Computed values

When RuRhAl2 (P4/mmm) is calculated with PET-OMat-S (machine-learned potential), the shear modulus (VRH average) is 110.7 GPa, the Hill Young's modulus EH is 279.2 GPa, the elastic stiffness constant C11 is 343.3 GPa, the elastic stiffness constant C12 is 115.5 GPa, the elastic stiffness constant C13 is 127.0 GPa and the elastic stiffness constant C33 is 326.6 GPa. When Sr4V2Fe7O17 (C2) is calculated with PBE+U, the largest local spin magnetic moment μ_spin is 4.290 μB. We ran DFT-PBE on C54 TiSi2 (Fddd) (uniaxially strained by +2.25% along [010]) and found that its computed band gap Eg is 0.00 eV. In the lab, unstrained TiSi2 (Fddd) shows a band gap of 0 eV (a metal, no gap). When Cd6TeS3Se2 (Cm) (under biaxial strain of +0.5% in the (001) plane) is calculated with MACE-MPA-0 (machine-learned potential), the E(ε) − E(0) is 0.253 meV/atom and the mean in-plane stress (negative in compression) is 0.278 GPa. When HfTa2VSi4 (Pmm2) is calculated with DFT-PBE, the density is 9.170 g/cm3, the mean nearest-neighbour distance is 2.630 angstrom, the cell length a is 3.262 angstrom, the b-axis lattice constant is 8.047 angstrom, the unit-cell edge length c is 4.854 angstrom and the average V-site bond length (12 nearest neighbors) is 2.824 angstrom. We ran DFT-PBEsol on In2Sc3Al3N8 (Pm) (in the In2Ga3Al3N8 lattice) and found that its effective mass of electrons is 0.33 m_e. When cubic BaTiO3 (Pm-3m) ((001) in-plane biaxial strain of +2.4%, no out-of-plane cell relaxation) is calculated with SCAN, the computed band gap Eg is 1.94 eV. As measured, unstrained BaTiO3 (Pm-3m) has a band gap of 3.41 eV (thermal gap from high-temperature equilibrium conductivity (above 600 C), conductivity minimum vs PO2). We ran DFT-r2SCAN on SnGe2Si3N8 (C2) and found that its effective mass of electrons is 0.31 m_e. When K3ClI2 (P-3m1) (under biaxial strain of +1.2% in the (11-20) plane) is calculated with MACE-MPA-0 (machine-learned potential), the cell volume per atom is 41.7 Å³ per atom. We ran PET-OMat-S+D3(BJ) (machine-learned potential) on InGa3P4 (P-4m2) (in the InGa3As4 lattice) and found that its elastic stiffness constant C44 is 47.75 GPa, its Poisson's ratio (Hill) is 0.137, its isotropic aggregate VP is 4.918 km/s, its aggregate shear-wave velocity VS is 3.189 km/s and its θD^el is 359.5 K. We ran LDA+U on MnCl2 (C2/m) (+4.5% shear strain between [010] and [100]) and found that its largest local spin magnetic moment μ_spin is 4.568 μB. When hexagonal ErSi2 (uniaxially strained by -1% along [0001]) is calculated with DFT-PBEsol, the avg. transverse strain εT is 0.574 %.